Calculated properties

1. trigonal Ga₄O₇Rb₂ (P3̄1m, #162): DFT (r2SCAN) E_f -2.0 eV atom⁻¹
2. monoclinic Ca₂LiO₆Os (P2₁/c, #14): DFT (r2SCAN) current spin polarization along the optimal direction 0.0 %, maximum altermagnetic spin splitting 0.00 eV, mean altermagnetic band splitting 0.000 eV, energy of the lowest non-altermagnetic order relative to the lowest altermagnetic order -24.4 meV per magnetic atom
3. FeAu(CO3)2 (P-1): DFT (r2SCAN) net spin moment 0.0 μB per atom
4. rhombohedral BaC₆Ca₃LiN₃ (R3m, #160): DFT (r2SCAN) computed min. direct gap 2.59 eV
5. hexagonal BrHg₂N (P6₃/mmc, #194): r2SCAN+rVV10 cell volume per atom 27 Å3/atom
6. monoclinic AgAuS (C2/c, #15): r2SCAN+rVV10 cell volume per atom 20 Å3/atom
7. trigonal AgF₆LuPb (P312, #149): hybrid DFT (HSE06) cell volume per atom 18 Å3/atom
8. elpasolite AlF₆NaRb₂ (Fm3̄m, #225): DD-r2SCANH with spin-orbit coupling computed VBM–CBM gap 13.5 eV
9. hexagonal Co₃FeMg₂ (P6₃/mmc, #194): DFT-PBE net spin moment 1.0 μB per atom
10. monoclinic Co₂Li₃O₁₁P₃ (C2, #5), element: Li: r2SCAN+U binding energy averaged over all Li atoms in the crystal 4.44 eV atom⁻¹, average voltage for complete lithium deintercalation 4.44 V, volume change upon lithium uptake relative to the lithium-free structure 4.1 %, energy of the fully Li-extracted structure relative to competing phases 89 meV/atom, gravimetric energy density as a cathode for Li-ion batteries 876 Wh/kg
11. tetragonal CuInMn₂Te₄ (I4̄2m, #121): r2SCAN+rVV10 theoretical density 5.48 g/cm^3, E_compound − E_competing phases 14 meV/atom, cohesive energy 3.39 eV atom⁻¹
12. tetragonal CoFeGeTi (P4/nmm, #129): DFT (r2SCAN) cell volume per atom 12 Å3/atom
13. BeH(BH4) (P21): DFT-PBE cell volume per atom 12 Å3/atom
14. monoclinic Cl₇IRu (C2, #5): r2SCAN+rVV10 theoretical density 3.22 g/cm^3, E_compound − E_competing phases 19 meV/atom, cohesive energy 2.50 eV atom⁻¹
15. tetragonal RhRuVZn (P4/nmm, #129): DFT (r2SCAN) cell volume per atom 13 Å3/atom
16. tetragonal GdPRh (I4₁md, #109): DFT (r2SCAN) computed bandgap of the H-filled structure 0.00 eV
17. NaBH4 (P42/nmc): hybrid DFT (HSE06) cell volume per atom 9 Å3/atom
18. Ni2TeO6 (P312): DFT (r2SCAN) theoretical density 5.23 g/cm^3, E_compound − E_competing phases 91 meV/atom, cohesive energy 4.14 eV atom⁻¹
19. tetragonal CuIrNi₆ (I4₁/amd, #141): DFT (r2SCAN) net spin moment 0.6 μB per atom
20. orthorhombic PtScZr (Fddd, #70): DFT-PBE cell volume per atom 21 Å3/atom
21. hexagonal Au₂CaP₂Sr (P6₃/mmc, #194): DFT (r2SCAN) cell volume per atom 22 Å3/atom
22. beta-TaON (P21/c): an optimally tuned hybrid (PBE-based, with a spin-orbit correction) computed energy difference ΔEg between the smallest direct and fundamental band gaps using the optimally tuned (OT) hybrid 0.21 eV
23. cubic AcAlO₃ (Pm3̄m, #221): DFT-PBE E_f -3.2 eV atom⁻¹
24. cubic AlCo₃Mn₄ (Im3̄m, #229): DFT (r2SCAN) theoretical density 7.29 g/cm^3, cohesive energy 4.06 eV atom⁻¹, electronic density of states at the Fermi level N(EF) 0.51 per eV per atom
25. trigonal CLi₂O₃ (P3₁21, #152): PBE0 computed min. direct gap 8.67 eV, theoretical density 2.10 g/cm^3, E_compound − E_competing phases 21 meV/atom; vs lab value: CLi2O3 (C2/c): optical gap = 7.5 eV (roughly, between 7.1 and 7.6 eV by the onset's assumed shape, at 295 K, by reflection electron energy loss spectroscopy), density = 2.11 g/cm³ (273 K)
26. CuFeSiO4 (Fdd2): r2SCAN+rVV10 E_f -1.9 eV atom⁻¹
27. tetragonal In₂PtTe₄ (I4/m, #87): DFT (r2SCAN) bulk modulus 22 GPa
28. tetragonal BaBrLaO₂ (I4₁/amd, #141): r2SCAN+D3 theoretical density 5.35 g/cm^3, E_compound − E_competing phases 48 meV/atom
29. KOH·5H2O (Cmm2): r2SCAN+rVV10 E_f -1.1 eV atom⁻¹
30. MnNbBr6 (C2): r2SCAN+U+rVV10 (remark: the magnetic order is undecided) net spin moment 0.0 μB per atom
31. LiZnP (F-43m), start: r²SCAN: GW (G₀W₀@r2SCAN) computed VBM–CBM gap 2.1 eV; vs lab value: band gap = 2.04 eV (half-Heusler)
32. TiV (P4/nmm): DFT-PBE theoretical density 5.32 g/cm^3, E_compound − E_competing phases 41 meV/atom, cohesive energy 5.29 eV atom⁻¹, electronic density of states at the Fermi level N(EF) 1.88 per eV per atom